crystal  space group  system  functional  remark  V/N [Å^3/atom]  lab value
rhombohedral Sr2OS  R-3m  -  PBE+D3(BJ)  -  22  -
B2 VRu  Pm-3m  under biaxial strain of -1% in the (001) plane  DFT-PBE  -  13  unstrained VRu (Pm-3m): volume 13.50 Å³/atom (diffraction)
Li2FeNi3O8  R-3m  +2.25% biaxial strain in the (0001) plane  SevenNet-l3i5 (machine-learned potential)  -  10  -
tetragonal Rb3TaO8  I-42m  -  DFT-PBEsol  -  16  volume 16.76 Å³/atom (diffraction)
orthorhombic LaAl2NbO7  Cmcm  -  DFT-PBE  -  12  -
FeB-type hafnium monosilicide  -  +0.5% [100] uniaxial strain  SevenNet-0 (machine-learned potential)  -  17  unstrained HfSi (Pnma): volume 16.97 Å³/atom (diffraction)
trigonal ordered Ga0.625Al0.375Te  P3m1  -  PET-OMat-S+D3(BJ) (machine-learned potential)  -  30  -
CsCl-type TiRu  -  -  DFT-r2SCAN  -  14  volume 14.47 Å³/atom (diffraction)
AlSc4N5  R-3m  -1% biaxial strain in the (0001) plane  PET-OMat-S (machine-learned potential)  -  11  -
tetragonal lanthanum arsenate  I41/amd  -  DFT (LDA)  -  15  -
KI  Pm-3m  -  DFT (LDA)  -  35  KI (Fm-3m): volume 44.09 Å³/atom (diffraction)
TiMoS5  Pmn21  at 3 GPa  GFN1-xTB (tight binding)  -  20  -
LaCrIr  P21  -  DFT-PBE  -  23  -
orthorhombic HfZrV2Si4  Pmmm  -  DFT-PBEsol  -  15  -
beta-LiAg  Pm-3m  -  DFT-PBEsol  -  15  volume 15.90 Å³/atom (diffraction)
rhombohedral ScBi2FeO6  R3  under biaxial strain of -1% in the (0001) plane  PET-OMat-S (machine-learned potential)  not the ground state  13  -
monoclinic MnFeAlSb  P21  -3% [001] uniaxial strain  DFT-PBE  -  15  -
trigonal In2AlAs2Bi  P3m1  under an applied pressure of 3 GPa  DFT (LDA)  -  27  -
trigonal Sn5Ge7  P3  -  GFN1-xTB (tight binding)  -  27  -
cubic Pb2AuTaO6  Fm-3m  -  DFT-PBE  -  14  -
antiperovskite Sc3BIn  Pm-3m  -  DFT-PBE  -  21  volume 18.96 Å³/atom (diffraction)
rhombohedral Nb2BO  R-3m  -  DFT-PBEsol  -  12  -
rhombohedral NaKClI  R3m  under an applied pressure of 2 GPa  DFT (LDA)  -  27  -
orthorhombic Sn2Si3CGe4  Imm2  -  vdW-DF  -  24  -